Simulation summary

crystal; space group; expt.; method; result
tetragonal GaZr3; #82; -; DFT-r2SCAN; root-mean-square Fermi velocity 1.36 10⁵ m/s
rhombohedral ScBiSr2O6; #148; -; a symmetry test for piezoelectricity; "largest harvesting figure e31,f²/ε 0.0 GPa; hydrostatic piezoelectric coefficient 0.0 pC/N; largest piezoelectric shear coefficient 0.0 pC/N; largest coupling of a shear thickness vibration 0.0 %"
orthorhombic Sr2Si; -; -; DFT-r2SCAN; static dielectric constant 25
MgMn2As2; P-3m1; -; DFT-r2SCAN; volume 20 Å³/atom
orthorhombic Ga2PdTh; #63; -; DFT-r2SCAN; formation energy -0.8 eV/atom
orthorhombic InNaK2P2; #72; -; derived from G0W0@r2SCAN; calculated mismatch between the G0W0 gap and 2.3 eV 0.07 eV
rhombohedral HgSi2O4; #166; -; DFT-r2SCAN; "density-of-states mass of the electrons 2.16 mₑ; electron mass in the lightest direction 0.39 mₑ; electrons' distance to the next band at their edge 2.00 eV; density-of-states mass of the holes 1.07 mₑ; hole mass in the lightest direction 0.71 mₑ; hole mass in the heaviest direction 3.50 mₑ"
monoclinic LiBiC2O6; #11; -; HSE06, on the structure from r2SCAN; electronic permittivity in HSE06 3.45
CsInF4; Amm2; -; DFT-PBEsol; "largest longitudinal piezoelectric stress coefficient e 0.17 C/m²; largest coupling k² of a plate's longitudinal thickness vibration 0.8 %"
Ba2GaSbO6; Fm-3m; -; DFT-r2SCAN; energy above competing phases -7 meV/atom
NaCl-type PaAs; -; -; DFT-r2SCAN; spin polarisation of the current, negative for the minority spin 0.0 %
SrCaI2Br2; C2/m; -; DFT-HSE06; calculated least direct gap 5.07 eV
Ni3GaAl4Si; P3m1; -; r2SCAN, for the best-conducting or the mean polarisation; energy of the lowest plasmon for the best-conducting or the mean polarisation 17.20 eV
orthorhombic Zn2OsC6N6; #71; -; r2SCAN+rVV10; volume 22 Å³/atom
monoclinic MoOBr2; #12; -; optB86b-vdW; "density 5.25 g/cm³; energy above competing phases -34 meV/atom; states at Fermi level 0.44 per eV per atom"
Hg2GeTe4; I-4; -; r2SCAN+rVV10; static dielectric constant 19
GaSi2P; Pmm2; -; G0W0 with spin-orbit coupling; calculated band gap 1.5 eV
orthorhombic CuLiS; #67; -; r2SCAN+D4; magnetic moment 0.0 μB/atom
orthorhombic In2NiCa; #63; -; r2SCAN, from the optical spectrum; plasma energy of the free electrons 4.64 eV
hexagonal CdLi2B2; #187; -; r2SCAN with the coupling to phonons; Sommerfeld coefficient γ in r2SCAN 3.12 mJ/(mol K²)
trigonal AlBaSiH; #156; -; a fit to the RPA's screening (on r2SCAN's bands); inverse range of the screening 1.18 Å⁻¹
monoclinic Sr4N2Te; #12; -; DFT-r2SCAN; "density 4.08 g/cm³; cohesive energy 3.76 eV/atom"
orthorhombic CaCl2; #60; CaCl2 (Pnnm): volume = 28.09 Å³/atom (diffraction); DFT-HSE06; volume 28 Å³/atom
RbNaBr2; Fd-3m; -; r2SCAN+rVV10; formation energy -1.9 eV/atom